How well do first-principles methods describe C4H4AgN3O2 (Pca21)?

Volume: lab: 10.76 Å³/atom (294 K, diffraction) | calculated: r2SCAN+rVV10 10.06 Å³/atom